formula  symmetry  case  functional  remark  result  measured
SrFe2S4  I4/m  -  TASK  -  largest spin moment on one atom 3.625 μB  -
monoclinic TiVS<sub>4</sub>  P2/m  on the lattice of HfVS4  HSE06+D3(BJ)  -  largest spin moment on one atom 1.064 μB  -
cubic Ba<sub>2</sub>MnTeO<sub>6</sub>  Fm-3m  -0.75% biaxial strain in the (001) plane  HSE  not the ground state  largest spin moment on one atom 4.417 μB; energy relative to the unstrained cell 0.971 meV/atom; mean in-plane stress, positive in tension -1.515 GPa  unstrained Ba2MnTeO6 (Fm-3m): ordered moment 4.34 μB (for Mn, 2.1 K, neutron powder diffraction)
rhombohedral CuPtF<sub>6</sub>  R-3  -2% uniaxial strain along [0001]  HSE  -  largest spin moment on one atom 0.872 μB  -
CuSeO3  P-1  -  DFT-LDA  not the ground state  largest spin moment on one atom 0.565 μB  CuSeO3 (P21/c): ordered moment 0.73 μB (for Cu, the larger of two copper sites' moments, at 1.5 K, by neutron diffraction, on a powder and a single crystal)
monoclinic CuCl<sub>3</sub>  C2/m  -3.6% uniaxial strain along [001]  HSE06+D3(BJ)  -  largest spin moment on one atom 0.774 μB  -
monoclinic SrCoS<sub>2</sub>O<sub>8</sub>  C2/m  on the lattice of BaCoS2O8  PBEsol+SOC  -  largest spin moment on one atom 2.634 μB; largest orbital moment on one atom, in size 0.142 μB  -
tetragonal MoFe<sub>2</sub>AlN  P4/mmm  -  HSE  doubtful  largest spin moment on one atom 2.501 μB  -
orthorhombic CsRb<sub>3</sub>Fe<sub>2</sub>O<sub>4</sub>  Amm2  -  r²SCAN  doubtful: two programs disagree under PBEsol  largest spin moment on one atom 3.102 μB  -
tetragonal V<sub>2</sub>MoWO<sub>10</sub>  P-4  -  r2SCAN+D3(BJ)-ATM  not the ground state  largest spin moment on one atom 0.735 μB; energy of mixing from VMoO5 and VWO5 in the P4/n structure 0.246 meV/atom  -
BaIrF6  R-3m  -0.75% biaxial strain in the (11-20) plane  v2-sregTM  -  largest spin moment on one atom 0.732 μB  -
rhombohedral Ba<sub>2</sub>OsBiO<sub>6</sub>  R-3  at 1.5 GPa  AM05  not the ground state  largest spin moment on one atom 1.969 μB  -